HSE06 hybrid DFT gives orthorhombic Ca2PN3 (space group No. 64) a unit cell dimension a of 5.182 angstrom, a cell length b of 10.31 angstrom, a lattice constant c of 11.24 angstrom, a D_calc of 3.388 g/cc, a mean NN distance of 1.902 angstrom and a shortest nearest-neighbor distance of 1.618 angstrom. In experiments on it, a = 5.191, b = 10.316, c = 11.289 Å (powder X-ray diffraction, on the paper's own axes). r2SCAN meta-GGA gives La3FeAl3Si2 (space group P-62m) a unit cell dimension a of 7.146 angstrom, a lattice constant c of 4.407 angstrom, a D_calc of 5.195 g/cc, a mean NN distance of 2.793 angstrom and a shortest nearest-neighbor distance of 2.713 angstrom. r2SCAN meta-GGA predicts that monoclinic Al3Ti2Hf4C3 (space group No. 15) has a unit cell dimension a of 9.601 angstrom, a cell length b of 5.546 angstrom and a lattice constant c of 14.42 angstrom. DFT (PBEsol) predicts that Ni2AuCu (space group P4mm) has a unit cell dimension a of 2.710 angstrom, a lattice constant c of 6.719 angstrom, a D_calc of 12.71 g/cc, a mean NN distance of 2.476 angstrom and a shortest nearest-neighbor distance of 2.385 angstrom. r2SCAN+D3(BJ) predicts that 1T-tantalum disulfide has a unit cell dimension a of 3.363 angstrom and a lattice constant c of 5.926 angstrom. In the lab, TaS2 (P-3m1) shows a = 3.36, c = 5.9 Å (1T, 298 K, powder X-ray diffraction). r2SCAN meta-GGA gives Si substituting for Al in Hf3AlN (space group Cmcm) (1 in 6) a unit cell dimension a of 3.311 angstrom, a cell length b of 11.32 angstrom, a lattice constant c of 8.788 angstrom, a doped-site bond distance d_avg, averaged over the 8 nearest neighbours of 2.805 angstrom and a relative change in mean atomic volume of -0.924 %. r2SCAN meta-GGA gives CuCd2InS4 (space group I-42m) a unit cell dimension a of 5.683 angstrom, a lattice constant c of 11.53 angstrom, a D_calc of 4.740 g/cc, a mean NN distance of 2.399 angstrom and a shortest nearest-neighbor distance of 2.323 angstrom. r2SCAN meta-GGA gives Mo at the Pt position (Mo_Pt) in cubic PtTi3 (space group No. 223) (on 1 of 8 sublattice sites) a unit cell dimension a of 5.031 angstrom, a doped-site bond distance d_avg, averaged over the 12 nearest neighbours of 2.818 angstrom and a relative change in mean atomic volume of 0.479 %. r2SCAN+rVV10 predicts that monoclinic Mn6Ca3S2I16 (space group No. 8) (middle pair) has a unit cell dimension a of 15.81 angstrom, a cell length b of 12.31 angstrom, a lattice constant c of 10.01 angstrom and a closest separation of the S atom pair of 5.197 angstrom. r2SCAN meta-GGA gives Sr substituting for Mg (4-fold site) in Mg3Nb6O11 (space group P-3m1) (1 in 6) a unit cell dimension a of 6.108 angstrom, a lattice constant c of 7.560 angstrom, a doped-site bond distance d_avg, averaged over the 4 nearest neighbours of 2.251 angstrom and a relative change in mean atomic volume of 3.224 %. r2SCAN meta-GGA predicts that Br at the O position (Br_O) (site 1 of 2) in monoclinic nickel metaborate (NiB2O4) (space group No. 15) (doped with 6.25% bromine) (remark: not the ground state) has a unit cell dimension a of 10.35 angstrom, a cell length b of 5.679 angstrom, a lattice constant c of 4.693 angstrom, a doped-site bond distance d_avg, averaged over the 2 nearest neighbours of 2.199 angstrom and a relative change in mean atomic volume of 16.26 %. r2SCAN meta-GGA predicts that Ge substituting for As in CsMg4P2As (space group P4/mmm) (1 in 4) has a unit cell dimension a of 4.410 angstrom, a lattice constant c of 10.66 angstrom, a doped-site bond distance d_avg, averaged over the 8 nearest neighbours of 2.756 angstrom and a relative change in mean atomic volume of 0.120 %. r2SCAN meta-GGA predicts that trigonal Sn2PdAu3In3 (space group No. 156) has a unit cell dimension a of 4.560 angstrom and a lattice constant c of 11.69 angstrom. r2SCAN meta-GGA gives Zn substituting for Pt (next to 12 Cu) in Pt3AgCu8 (space group Pmmm) (1 in 12) a unit cell dimension a of 3.627 angstrom, a cell length b of 3.774 angstrom, a lattice constant c of 11.32 angstrom, a doped-site bond distance d_avg, averaged over the 12 nearest neighbours of 2.587 angstrom and a relative change in mean atomic volume of -0.352 %. r2SCAN meta-GGA predicts that Pb at the Bi position (Pb_Bi) (3-fold site) in orthorhombic Bi2OS2 (space group No. 36) (on 1 of 12 sublattice sites) has a unit cell dimension a of 3.933 angstrom, a cell length b of 15.29 angstrom, a lattice constant c of 7.526 angstrom, a mean separation between the doped site and its nearest neighbour (NN) of 2.414 angstrom and a relative change in mean atomic volume of -0.409 %. r2SCAN meta-GGA predicts that Nb2WCrC2 (space group P4mm) has a unit cell dimension a of 3.158 angstrom and a lattice constant c of 7.392 angstrom. r2SCAN meta-GGA predicts that In at the Al position (In_Al) (next to 8 Al and 4 Cu) in monoclinic Al7Cu (space group No. 8) (on 1 of 42 sublattice sites) has a unit cell dimension a of 5.573 angstrom, a cell length b of 18.34 angstrom, a lattice constant c of 2.813 angstrom, a doped-site bond distance d_avg, averaged over the 12 nearest neighbours of 2.862 angstrom and a relative change in mean atomic volume of 1.154 %. DFT (PBEsol) gives Ca at the Rb position (Ca_Rb) in triclinic RbICl (space group No. 2) (on 1 of 10 sublattice sites) a unit cell dimension a of 4.540 angstrom, a cell length b of 4.530 angstrom, a lattice constant c of 11.32 angstrom, a doped-site bond distance d_avg, averaged over the 5 nearest neighbours of 2.723 angstrom and a relative change in mean atomic volume of -2.836 %. r2SCAN meta-GGA predicts that Ru6Pt (space group C2/m) has a unit cell dimension a of 8.925 angstrom, a cell length b of 2.685 angstrom and a lattice constant c of 8.087 angstrom. r2SCAN meta-GGA gives Cl at the N position (Cl_N) (next to 2 Hf, 2 Ta and 2 Zr) in monoclinic Ta2Zr3HfN6 (space group No. 8) (on 1 of 18 sublattice sites) a unit cell dimension a of 12.45 angstrom, a cell length b of 3.110 angstrom, a lattice constant c of 7.772 angstrom, a doped-site bond distance d_avg, averaged over the 6 nearest neighbours of 2.431 angstrom and a relative change in mean atomic volume of 2.762 %. r2SCAN meta-GGA gives epsilon-SnAg3 (space group No. 59) a unit cell dimension a of 4.822 angstrom, a cell length b of 6.007 angstrom, a lattice constant c of 5.205 angstrom, a D_calc of 9.744 g/cc, a mean NN distance of 2.956 angstrom and a shortest nearest-neighbor distance of 2.949 angstrom. When it is measured, a = 4.78, b = 5.968, c = 5.184 Å (diffraction, on the paper's own axes) and the density is 9.93 g/cm³ (Cu3Ti type (oP8)). r2SCAN meta-GGA predicts that Ta4IrC2 (space group P21/m) has a unit cell dimension a of 3.153 angstrom, a cell length b of 11.36 angstrom and a lattice constant c of 5.653 angstrom. r2SCAN meta-GGA gives monoclinic Tl2ThLi2S4 (space group No. 12) a unit cell dimension a of 15.02 angstrom, a cell length b of 4.171 angstrom and a lattice constant c of 7.510 angstrom. r2SCAN+D3(BJ) gives Cl substituting for Se in HfSnS3Se (space group P-1) (1 in 4) a unit cell dimension a of 3.654 angstrom, a cell length b of 6.337 angstrom, a lattice constant c of 12.53 angstrom, a doped-site bond distance d_avg, averaged over the 3 nearest neighbours of 2.657 angstrom and a relative change in mean atomic volume of -1.224 %.